Simulation summary

PuIr3B2 (P6/mmm), +2.4% biaxial strain in the (0001) plane
functional: LDA
atomic volume: 13.3 Å³/atom

C22H15Br2O6P (P1)
functional: rVV10
remark: without LO-TO splitting
highest optical phonon frequency at Γ: 3168 cm^-1

L12 Fe3Pt (Pm-3m), (111)-plane biaxial strain: +0.5%
functional: r2SCAN
atomic volume: 13.0 Å³/atom
lab value: unstrained Fe3Pt (Pm-3m): volume = 12.97 Å³/atom (diffraction)

Ba4Cu (Fdd2)
functional: MACE-MPA-0 (machine-learned potential)
min. optical phonon freq. at Γ (imag. as negative): 28.58 cm^-1